First-principles data

Crystal, Space group, System, Theory, Remark, Result, observed
CdMg₃Se₆Zn₂, "Cm, monoclinic", "Cl substitutional on Se (site 2 of 6), 1 out of 18", PBEsol+D3(BJ), -, theoretical largest energy gap near the Fermi level 1.280 eV; theoretical energy gap between occupied and unoccupied states 0.000 eV, -
AlGa₂Te₃, "C2/m, monoclinic", -, GGA-PBEsol, -, theoretical largest energy gap near the Fermi level 1.117 eV; theoretical energy gap between occupied and unoccupied states 1.117 eV, -
AlGa₂Sb₃, "Pmm2, orthorhombic", "Mg substitutional on Ga (site 2 of 3), x_Mg = 12.5%", HSE, -, theoretical largest energy gap near the Fermi level 0.786 eV; theoretical energy gap between occupied and unoccupied states 0.000 eV, -
F₅Hg₂Rb, "Immm, orthorhombic", "Ga substitutional on Hg, 1 out of 10", LDA, -, theoretical largest energy gap near the Fermi level 1.542 eV; theoretical energy gap between occupied and unoccupied states 0.000 eV, -
BMg₃N₃, "P4/mmm, tetragonal", "Si substitutional on B, 1 out of 8", HSE12s, -, theoretical largest energy gap near the Fermi level 0.720 eV; theoretical energy gap between occupied and unoccupied states 0.000 eV; total magnetization of the cell 1 Bohr magnetons; maximum spin magnetic moment on a single atom 0.112 Bohr magnetons, -
NiRb₂S₂, "Immm, orthorhombic", -, MN12-SX, -, theoretical largest energy gap near the Fermi level 2.852 eV; theoretical energy gap between occupied and unoccupied states 2.852 eV, -
BaF₄Mg, "Cmc2₁, orthorhombic", -, HSE, -, theoretical largest energy gap near the Fermi level 9.159 eV; theoretical energy gap between occupied and unoccupied states 9.159 eV, optical gap = 9.5 eV (absorption onset from transmission and excitation spectra)
Be2ZnSe3, Cc, "Sb substituting for Se (site 1 of 3), 1 in 18", HSE12, -, theoretical largest energy gap near the Fermi level 2.046 eV; theoretical energy gap between occupied and unoccupied states 0.998 eV; total magnetization of the cell 1 Bohr magnetons; maximum spin magnetic moment on a single atom 0.410 Bohr magnetons, -
Mg₃O₈V₂, "Cmce, orthorhombic", -, HSE, -, theoretical largest energy gap near the Fermi level 5.055 eV; theoretical energy gap between occupied and unoccupied states 5.055 eV, "optical gap = 3.85 eV (fundamental absorption boundary, optical absorption)"
ordered In₀.₄Ga₀.₆P₀.₄Sb₀.₆, "Cm, monoclinic", -, HSE, -, theoretical largest energy gap near the Fermi level 0.591 eV; theoretical energy gap between occupied and unoccupied states 0.591 eV, -
ordered InTe₀.₅Se₀.₃₇₅S₀.₁₂₅, "P3m1, trigonal", "Br substitutional on Te (site 1 of 4), 1 out of 12", HSE06+D3(BJ), -, theoretical largest energy gap near the Fermi level 0.595 eV; theoretical energy gap between occupied and unoccupied states 0.000 eV, -
bridgmanite (MgSiO3), Pnma, "In substituting for Mg, 1 in 8", GGA-PBEsol, -, theoretical largest energy gap near the Fermi level 4.159 eV; theoretical energy gap between occupied and unoccupied states 0.000 eV, "undoped MgSiO3 (enstatite, Pbca): band gap = 8.8 eV (300 K, normal-incidence specular reflectance)"
kesterite Cu₂GeS₄Zn, "I4̄, tetragonal", "Rh substitutional on Cu (site 1 of 2), 1 out of 10", HSE, -, theoretical largest energy gap near the Fermi level 1.294 eV; theoretical energy gap between occupied and unoccupied states 1.294 eV; total magnetization of the cell 2 Bohr magnetons; maximum spin magnetic moment on a single atom 1.341 Bohr magnetons, "undoped Cu2GeS4Zn (I-4): band gap = 2.07 eV (300 K, optical transmission)"
ClRb, "R3m, rhombohedral", "S substitutional on Cl (site 2 of 2), x_S = 7.14%", CAM-B3LYP, doubtful, theoretical largest energy gap near the Fermi level 5.305 eV, "undoped ClRb (rocksalt, Fm-3m): band gap = 8.2 eV (80 K, direct, Γ15(3/2)-Γ1 interband threshold, optical absorption)"
CuKS₃Th, "Cmcm, orthorhombic", "neutral Cu-site vacancy, 36-atom supercell", HSE, -, theoretical largest energy gap near the Fermi level 2.536 eV; theoretical energy gap between occupied and unoccupied states 0.286 eV; total magnetization of the cell 1 Bohr magnetons; maximum spin magnetic moment on a single atom 0.312 Bohr magnetons, undoped CuKS3Th (Cmcm): band gap = 2.95 eV (optical measurement)
Br₃KSr, "Cmcm, orthorhombic", "Cl substitutional on Br (next to 2 K and 2 Sr), 1 out of 18", GGA-PBEsol, -, theoretical largest energy gap near the Fermi level 4.312 eV; theoretical energy gap between occupied and unoccupied states 4.312 eV, -
ordered Rb₂Cd₀.₅Zn₀.₅Sn, "C2/m, monoclinic", "In substitutional on Cd, x_In = 16.7%", HSE, -, theoretical largest energy gap near the Fermi level 0.435 eV; theoretical energy gap between occupied and unoccupied states 0.000 eV, -
stannite Cu₂SiTe₄Zn, "I4̄2m, tetragonal", -, HSE, -, theoretical largest energy gap near the Fermi level 1.161 eV; theoretical energy gap between occupied and unoccupied states 1.161 eV, band gap = 1.47 eV (tetragonal)
ordered Sr₀.₇₅Ca₀.₂₅S, "Cmmm, orthorhombic", "N substitutional on S (next to 1 Ca and 5 Sr), 1 out of 16", GGA-PBEsol, doubtful, theoretical largest energy gap near the Fermi level 1.546 eV, -
MoO₆Sc₂, "P4₂/mnm, tetragonal", "neutral Sc antisite on the Mo site, 36-atom supercell", HSE, -, theoretical largest energy gap near the Fermi level 1.842 eV; theoretical energy gap between occupied and unoccupied states 0.139 eV; total magnetization of the cell 3 Bohr magnetons; maximum spin magnetic moment on a single atom 0.651 Bohr magnetons, -
BS₂, "P2₁/c, monoclinic", "Te substitutional on S (site 2 of 4), x_Te = 6.25%", r²SCAN+D3(BJ), -, theoretical largest energy gap near the Fermi level 2.367 eV; theoretical energy gap between occupied and unoccupied states 2.367 eV, -
FeRbSe₂, "C2/c, monoclinic", "P substitutional on Se, 1 out of 16", HSE, -, theoretical largest energy gap near the Fermi level 0.964 eV; theoretical energy gap between occupied and unoccupied states 0.964 eV; total magnetization of the cell 1 Bohr magnetons; maximum spin magnetic moment on a single atom 3.738 Bohr magnetons, -
Na2MnSnSe4, I-4, "Al substituting for Mn, 1 in 4", GGA-PBEsol, "doubtful: the moment doesn't fit the electron count, so bands are partly filled on this k-mesh", theoretical largest energy gap near the Fermi level 0.328 eV; theoretical energy gap between occupied and unoccupied states 0.000 eV, -
F₂Mn₂OSe₂Sr₂, "I4/mmm, tetragonal", "S substitutional on Se, 1 out of 8", HSE, -, theoretical largest energy gap near the Fermi level 2.766 eV; theoretical energy gap between occupied and unoccupied states 2.766 eV; total magnetization of the cell 0.000 Bohr magnetons; maximum spin magnetic moment on a single atom 4.246 Bohr magnetons, -